First-principles data

ordered Cd0.25Zn0.75Se0.75Te0.25 (space group P3m1), -0.75% uniaxial strain along [11-20]
functional: DFT-HSE06
V/N: 25.9 Å^3/atom

Sn3Sr2O8 (space group C2/m)
functional: DFT-r2SCAN
V/N: 14.9 Å^3/atom

AlIn3N3P (space group P3m1)
functional: DFT (LDA)
V/N: 16.0 Å^3/atom

YOF (space group P4/nmm)
functional: DFT-r2SCAN
V/N: 11.6 Å^3/atom
measured: YOF (R-3m): volume = 13.10 Å³/atom (diffraction)

SnNiIn (space group F-43m)
functional: OFR2
V/N: 19.3 Å^3/atom

CsZn4BiAs2 (space group P4/mmm), -1% uniaxial strain along [001]
functional: DFT-r2SCAN
V/N: 25.2 Å^3/atom

YMgTeSe (space group Cm)
functional: DFT-PBEsol
V/N: 24.3 Å^3/atom

ZnO (space group R3m), +4.5% uniaxial strain along [0001]
functional: DFT-PBEsol
V/N: 12.0 Å^3/atom
measured: unstrained ZnO (P63mc): volume = 11.90 Å³/atom (298 K, diffraction)

Sc2InY3N6 (space group P-3m1)
functional: DFT-r2SCAN
V/N: 13.2 Å^3/atom

Li2CdSnBr6 (space group R3)
functional: AM05
V/N: 27.7 Å^3/atom

SrNaP (space group P4/nmm)
functional: PET-OMat-S (machine-learned potential)
V/N: 33.3 Å^3/atom

CdTi5 (space group P-6m2), at 10 GPa
functional: optB88-vdW
V/N: 16.3 Å^3/atom

InAl2NAs2 (space group P3m1), -1% biaxial strain in the (0001) plane
functional: rMS-RPBEl
V/N: 20.4 Å^3/atom

CsNa2LaCl6 (space group R3)
functional: HISS
V/N: 31.3 Å^3/atom

CuYCaSe3 (space group Cmcm)
functional: DFT-HSE06
V/N: 23.4 Å^3/atom

Cu2RhMg3 (space group P-3m1)
functional: DFT-r2SCAN
V/N: 15.0 Å^3/atom

ordered In0.6Al0.4As0.8Sb0.2 (space group R3m)
functional: DFT-PBEsol
V/N: 27.2 Å^3/atom

ordered Ba0.5Sr0.5SeO3 (space group R-3)
functional: DFT-r2SCAN
V/N: 18.0 Å^3/atom

Pd5SiAs (space group P4/mmm)
functional: DFT-HSE06
V/N: 15.1 Å^3/atom

HgHfPd (space group P4/nmm)
functional: DFT-PBEsol
V/N: 18.7 Å^3/atom

ordered ZnSnAs1.5Sb0.5 (space group C2), -2.4% biaxial strain in the (001) plane
functional: DFT-HSE06
V/N: 26.1 Å^3/atom

NbPtCu4 (space group F-43m)
functional: r2SCAN-L
V/N: 13.1 Å^3/atom

NiIrFeNb (space group P2/m)
functional: DFT-PBEsol
V/N: 13.0 Å^3/atom

BeHg4STe4 (space group Imm2)
functional: r2SCANh
V/N: 30.3 Å^3/atom

PbZrBa2O6 (space group Fm-3m)
functional: DFT-PBEsol
V/N: 15.1 Å^3/atom

TiZr3N (space group Pm-3m)
functional: DFT-r2SCAN
V/N: 18.2 Å^3/atom

IrMoVTi (space group F-43m)
functional: PET-OMat-S (machine-learned potential)
V/N: 14.6 Å^3/atom

AgTi3 (space group P4/mmm)
functional: DFT-r2SCAN
V/N: 17.1 Å^3/atom
measured: volume = 17.31 Å³/atom (diffraction)

ordered CuAlS1.5Te0.5 (space group C2), +0.75% biaxial strain in the (100) plane
functional: DFT-PBEsol
V/N: 20.1 Å^3/atom

AlBiTe3 (space group P21/m)
functional: SOGGA
V/N: 35.4 Å^3/atom

Al3Ti6C2N (space group Cm), +2.4% biaxial strain in the (010) plane
functional: DFT-r2SCAN
V/N: 14.1 Å^3/atom

Rb2P3N3 (space group Fmmm)
functional: PET-OMAD-S (machine-learned potential)
V/N: 23.8 Å^3/atom